First-principles data

TaNiCo4 [F-43m], on the lattice of TaIrCo4
functional: PBEsol
remark: doubtful
magnetization M: 0.7 μB per atom

ordered Sr2InZn3Sn1.5Ge2.5 [Fmm2, No. 42], (001)-plane biaxial strain: +0.75%
functional: PET-OMat-S (machine-learned potential)
mean atomic volume: 24 A^3/atom

ordered Na2Cd0.5Zn0.5Sn [C2/m, No. 12]
functional: MACE-MPA-0 (machine-learned potential)
ΔH_f: -0.2 eV atom⁻¹

TlMg7 [P-6m2, No. 187]
functional: SCAN
calculated bandgap: 0.0 eV

Cu7TlO4 [C2/m, No. 12]
functional: AM05
electron band mass: 0.20 mₑ

MnOF [P41212]
functional: OFR2
remark: not the ground state
highest spin magnetic moment among all atomic sites: 3.726 μB

MnK2Se2 [Ibam, No. 72]
functional: PET-OMat-S (machine-learned potential)
remark: not the ground state
VRH shear modulus G: 9.55 GPa
VRH-averaged elastic modulus E: 24.83 GPa
ν (Hill average): 0.300
longitudinal wave velocity of the polycrystalline aggregate: 3.282 km/s
S-wave velocity of the polycrystalline material: 1.755 km/s
Θ_D (elastic): 185.4 K

orthorhombic AlKO2, (001)-plane biaxial strain: -0.8%
functional: r2SCAN
remark: without LO-TO splitting
ω_max(Γ): 932 cm^-1

Ir5Rh3 [I-4m2, No. 119]
functional: BEEF-vdW
mean atomic volume: 14 A^3/atom

Au4MgP2 [P42/mnm, No. 136]
functional: PBEsol
mean atomic volume: 18 A^3/atom

AgBGeS4 [I-4, No. 82]
functional: PBEsol+D3(BJ)
mean atomic volume: 19 A^3/atom

Sc3GaN3As [P3m1, No. 156]
functional: HSE06
remark: doubtful: it includes the strain energy of another functional's geometry
ΔH_f: -1.1 eV atom⁻¹

Rh3In4 [R-3m]
functional: HSE06
calculated bandgap: 0.0 eV

CuBaAs [I41md, No. 109]
functional: r2SCAN
ΔH_f: -0.9 eV atom⁻¹

C2H7N3O2 [P-1, No. 2], at a pressure of 3 GPa
functional: r²SCAN+D3(BJ)
a-axis length: 4.066 Å
unit-cell parameter b: 6.169 Å
volumetric mass density: 1.793 g cm⁻³
mean NN distance: 1.124 Å
shortest center-to-vertex distance in the N coordination polyhedron: 1.027 Å
longest N–neighbour distance in the first coordination sphere: 1.446 Å
lab value: C2H7N3O2 (P-1): a = 4.345, b = 6.295, c = 8.543 Å (single crystal, 293 K, single-crystal X-ray diffraction, on the paper's own axes)

Ca5Pt2Sn [I4/mcm]
functional: WC
DOS within ~0.4 eV of E_F: 0.498 states/eV per atom